Simulation summary

Task: estimate the LDA result for LaCrGe3 (P63/mmc) (spins alternating (10-10) planes) (remark: doubtful: it includes the strain energy of another functional's geometry).
Answer: E − E(FM start) 2.73 meV per Cr atom

Q: What does GGA-PBEsol give for SrFeNO2 (P4/mmm) (at 2.5 GPa)?
A: The lattice constant a is 3.910 Å, the length of lattice vector c is 3.536 Å, the volumetric mass density is 5.819 g/cc, the average distance from each atom to its closest neighbor is 2.017 Å, the shortest bond length from O to its first coordination sphere is 1.955 Å and the largest O–ligand distance in the first coordination shell is 1.955 Å.

Q: What does r²SCAN give for Cu2ZnHfSe4 (I-42m) (remark: doubtful)?
A: The m_e* is 0.57 m_e.

Q: What does PET-OMat-S (machine-learned potential) give for PbGeSTe (#160)?
A: The G_H is 16.24 GPa, the polycrystalline Young's modulus (Hill) is 41.26 GPa, the elastic stiffness coefficient c11 is 66.89 GPa, the elastic stiffness coefficient c12 is 21.59 GPa, the elastic stiffness coefficient c13 is 20.20 GPa and the elastic stiffness coefficient c33 is 31.49 GPa.

Q: What does rev-vdW-DF2 give for a sheet of WAsBr (remark: doubtful)?
A: The electronic DOS in a window of about ±0.2 eV centered on the Fermi energy is 0.272 states/eV per atom.

Task: estimate the HSE06@PBE result for BaSrPbZrO₆ (#216).
Answer: theoretical E_g 4.20 eV

Q: What does PBE+D3(BJ) give for ice VIII (H2O) (I41/amd) (-1% biaxial strain in the (001) plane) (remark: without LO-TO splitting)?
A: The highest optical phonon frequency at Γ is 3442 cm^-1.
Measurements on unstrained H2O (I41/amd) find a highest zone-centre phonon of 3477 cm⁻¹ (powder, 100 K, Raman scattering).

Q: What does GGA-PBEsol give for Na₂Cu₄S₃ (#12) (+2.4% biaxial strain parallel to (010))?
A: The E(ε) − E(0) is 5.366 meV per atom and the direction-averaged in-plane stress σ_ip (positive for tension) is 2.186 GPa.